Zn5SSe4 (I-4, no. 82) was studied in r²SCAN+D3(BJ)-ATM, where its theoretical band gap Eg equals 2.1 eV. When ZnS0.2Se0.8 (P63mc) is measured, the band gap is 2.84 eV (nanostructure, UV-vis absorption edge).
GaNaS2 (I-42d, no. 122) was studied in HSE06, where its theoretical band gap Eg equals 3.8 eV.
Hf3C2N (P-3m1, no. 164) was studied in SevenNet-0 (machine-learned potential), where its shear modulus (VRH average) equals 132.2 GPa, its VRH-averaged elastic modulus E equals 338.4 GPa, its C11 equals 426.4 GPa, its C12 equals 165.4 GPa, its C13 equals 177.7 GPa and its C33 equals 413.5 GPa.
Within TASK, Mg2ZrO4 (Imma) (remark: doubtful) is found to have a reciprocal of the direction-averaged inverse hole effective mass of 1.971 mₑ.
Within PBEsol, NiRhZr6 (Pm-3, no. 200) is found to have a mean density of states in a window of roughly ±0.2 eV centred on EF of 1.197 states/eV per atom, a C11 of 184.2 GPa, a C12 of 95.81 GPa and a C44 of -3.64 GPa.
HgNaRbF6 (P312, no. 149) was studied in r2SCAN, where its ΔHf equals -1.9 eV per atom.
Sn4Au2Pd (R-3m, no. 166) was studied in HSE06, where its minimum optical phonon frequency ω_min at the Γ point (imaginary modes negative) equals 16.74 1/cm.
KCsO (R3m, no. 160) was studied in PBEsol (remark: doubtful), where its volume per atom equals 30 Å³/atom.
Within r2SCAN, Ga3Ti2N5 (Imm2, no. 44) is found to have a mean density of states in a window of roughly ±0.2 eV centred on EF of 0.280 states/eV per atom, a shear modulus (VRH average) of 85.40 GPa, a VRH-averaged elastic modulus E of 223.6 GPa, a Poisson's ratio (Hill) of 0.309, a longitudinal sound speed in the polycrystalline material of 7.629 km s⁻¹ and a transverse acoustic velocity vT in polycrystalline form of 4.008 km s⁻¹.
Within MACE-MPA-0 (machine-learned potential), GePtO4 (Cmmm, no. 65) is found to have a bulk modulus K of 177 GPa.
Within MACE-MPA-0 (machine-learned potential), Al3RuMo2 (P63/mmc, no. 194) is found to have a volume per atom of 15 Å³/atom.
Within r2SCAN, PbNa2Cl4 (Cmmm, no. 65) is found to have a reciprocal of the direction-averaged inverse hole effective mass of 1.742 mₑ.
α-B (R-3m) (-1.2% biaxial strain in the (0001) plane) was studied in r²SCAN+D4, where its minimum optical phonon frequency ω_min at the Γ point (imaginary modes negative) equals 493.8 1/cm, its one-third of the trace of the high-frequency dielectric tensor equals 9.071 and its orientationally averaged refractive index in the long-wavelength limit equals 3.012. When unstrained B (beta-rhombohedral, R-3m) is measured, the electronic permittivity is 8.4 (polycrystal, short-wavelength side of the 21 um absorption band). When unstrained B (phase not stated) is measured, the refractive index is 3.2 (at 1000 nm).
Within r2SCAN, SnSiC (Cm) is found to have a volumetric mass density of 5.238 g/cm3, a mean NN distance of 1.914 angstrom, an a of 11.84 angstrom, a b-axis lattice constant of 3.340 angstrom, a c-axis lattice parameter of 5.557 angstrom and a conventional unit-cell parameter β of 113.6 degrees.
Within PET-OMAD-S (machine-learned potential), AlGa2TlAs4 (I-42m, no. 121) is found to have a volume per atom of 24 Å³/atom.
Within PBEsol, TiMgN2 (R-3m, no. 166) (+3% biaxial strain in the (0001) plane, other dimensions held) is found to have a strain energy per atom of 29.19 meV atom⁻¹ and a mean in-plane stress σ∥ (positive = tensile) of 15.44 GPa.